First-principles data

Calculations on InTeI (space group P2₁/c) with PBE+D3(BJ) yield a volume of 35.2 Å³ per atom. In the lab, it shows a volume of 38.96 Å³/atom (diffraction).

Calculations on the (100) surface of SrCaTi₂O₆ (space group I4̄2m) (8.2 Å thick film) with GGA-PBEsol yield an ionization energy of 5.88 eV.